Computed values

Q: What does OFR2 give for hexagonal YNiSi in P6̄m2 (on the lattice of YAuSi)?
A: The magnetic moment is 0.0 μ_B/atom.

Task: estimate the WC result for CuIn2AsSe2 in I-4m2.
Answer: volume per atom 26 Å3/atom

Task: estimate the DFT-r2SCAN result for Eu4SSe2Te in Cmmm.
Answer: average DOS within approximately ±0.2 eV of the Fermi level 1.364 states/eV per atom, degree of spin polarisation around E_F 99.43 %, isotropic shear modulus μ (Hill approximation) 32.70 GPa, E_VRH 78.88 GPa, largest single-site spin moment (m_max) 6.882 μB and Hill-averaged Poisson ratio 0.206

Task: estimate the DFT-PBEsol result for rhombohedral Sc₃GaAlN₅ in R3m (+3% uniaxial strain along [0001], other dimensions held).
Answer: static dielectric constant κ 13

Q: What does r²SCAN+D4 give for orthorhombic Cu₃AsSe₂S₂ in Cmm2?
A: The calculated energy band gap is 0.0 eV.

Q: What does DFT-r2SCAN give for cubic SrErIr₄ in F4̄3m (remark: without LO-TO splitting)?
A: The highest optical phonon frequency at Γ is 206 1/cm.

Task: estimate the MACE-MPA-0 (machine-learned potential) result for IrAl2 in P-62m.
Answer: elastic stiffness coefficient c44 71.08 GPa, Hill-averaged Poisson ratio 0.305, longitudinal wave velocity of the polycrystalline aggregate 5.606 km/s, transverse sound velocity v_t of the polycrystalline aggregate 2.966 km/s and θ_D^el 403.6 K

Q: What does r²SCAN+SOC give for cubic ScCo₂Sn in Fm3̄m?
A: The magnetic moment is 0.3 μ_B/atom.
In the lab, it shows a saturation moment per atom of 0.255 μB (at 4.2 or 5 K).

Q: What does DFT-PBEsol give for MgCdHgZnSe4 in Pm?
A: The transverse sound velocity v_t of the polycrystalline aggregate is 1.739 km/s and the θ_D^el is 196.0 K.

Task: estimate the SevenNet-0 (machine-learned potential) result for orthorhombic CsAuMgTe₂ in Cmme (-3% biaxial strain in the (010) plane) (remark: without LO-TO splitting).
Answer: highest optical phonon frequency at Γ 246 1/cm

Q: What does DFT-r2SCAN give for orthorhombic Pd₃Pt₂AuIn₆ in Immm?
A: The bulk elastic modulus is 132 GPa.

Q: What does DFT-PBEsol give for trigonal RbSrTlCl₆ in P312?
A: The volume per atom is 34 Å3/atom.

Q: What does DFT-HSE06 give for rhombohedral LuInSe₂ in R3m?
A: The lowest optical phonon frequency at Γ (imaginary shown as negative) is 39.11 1/cm.

Q: What does HISS give for NiB in Cmcm (-1.5% uniaxial strain along [010])?
A: The volume per atom is 8 Å3/atom.
Experiment gives unstrained NiB (Cmcm) a volume of 8.02 Å³/atom (diffraction).

Q: What does HSE06+D3(BJ) give for BiSAt in P21/m (+4.5% uniaxial strain along [100], other dimensions held) (remark: without LO-TO splitting)?
A: The highest optical phonon frequency at Γ is 258 1/cm.

Q: What does DFT (LDA) give for tetragonal Ag₂CdVTe₄ in I4̄2m (-1.5% uniaxial strain along [001])?
A: The magnetic moment is 0.1 μ_B/atom.

Task: estimate the DFT-PBEsol result for hexagonal Ta₄Mo₃ in P6/mmm.
Answer: average DOS within approximately ±0.2 eV of the Fermi level 0.917 states/eV per atom, isotropic shear modulus μ (Hill approximation) 62.69 GPa, E_VRH 172.6 GPa, elastic stiffness coefficient c11 345.9 GPa, elastic stiffness coefficient c12 218.9 GPa and elastic stiffness coefficient c13 146.6 GPa

Q: What does DFT (LDA) give for NiAs-type AlAs (+2% uniaxial strain along [0001])?
A: The average DOS within approximately ±0.2 eV of the Fermi level is 0.229 states/eV per atom, the mean Fermi velocity ⟨v_F⟩ is 6.197 10⁵ m/s and the tension-positive uniaxial stress is 2.324 GPa.

Q: What does WC give for monoclinic Zn₄S₂SeTe in Pm?
A: The orientationally averaged effective hole mass (harmonic average) is 0.295 m_e.

Task: estimate the HSE06+D3(BJ) result for trigonal Sn₂S₃Te in P3̄m1.
Answer: calculated lowest direct bandgap 1.248 eV

Task: estimate the DSH result for monoclinic SrAs₂O₆ in C2/m.
Answer: calculated energy band gap 5.8 eV

Task: estimate the rVV10 result for LiMn3S4F2 in P-3m1.
Answer: volume per atom 16 Å3/atom

Task: estimate the HISS result for triclinic Cs₃CuF₆ in P1̄ (remark: without LO-TO splitting).
Answer: highest optical phonon frequency at Γ 518 1/cm

Q: What does DFT-PBEsol give for tetragonal Sc₂ZrIn in P4/mmm (+2% biaxial strain in the (001) plane, other dimensions held)?
A: The lowest optical phonon frequency at Γ (imaginary shown as negative) is 103.0 1/cm.

Task: estimate the N12 result for tetragonal ZnGeN₂ in I4̄2d (+1% biaxial strain in the (001) plane, other dimensions held).
Answer: energy relative to the unstrained structure 2.503 meV/atom and half-trace of the in-plane stress tensor (compression negative) 3.784 GPa

Task: estimate the DFT-r2SCAN result for InGaSb2 in P3m1.
Answer: formation energy per atom -0.2 eV per atom

Task: estimate the DFT-PBEsol result for 6H-SiC in P6₃mc (+0.5% biaxial strain in the (10-10) plane).
Answer: energy relative to the unstrained structure 0.876 meV/atom and half-trace of the in-plane stress tensor (compression negative) 2.694 GPa

Task: estimate the PET-MAD-S 1.6 (machine-learned potential) result for hexagonal Re₃N in P6̄m2.
Answer: lowest optical phonon frequency at Γ (imaginary shown as negative) 134.1 1/cm

Q: What does DFT-HSE06 give for tetragonal YRu₂Sb₂ in I4/mmm?
A: The formation energy per atom is -0.6 eV per atom.

Task: estimate the MS1 result for tetragonal AlGe₂Sb in I4̄2d (+0.8% biaxial strain in the (001) plane).
Answer: volume per atom 27 Å3/atom

Task: estimate the DFT-PBEsol result for Sc2ZrCu3 in P4/mmm.
Answer: formation energy per atom -0.2 eV per atom

Q: What does MACE-MPA-0+D3(BJ) (machine-learned potential) give for monoclinic Mg₂Si₂GeO₈ in C2 (remark: without LO-TO splitting)?
A: The highest optical phonon frequency at Γ is 772 1/cm.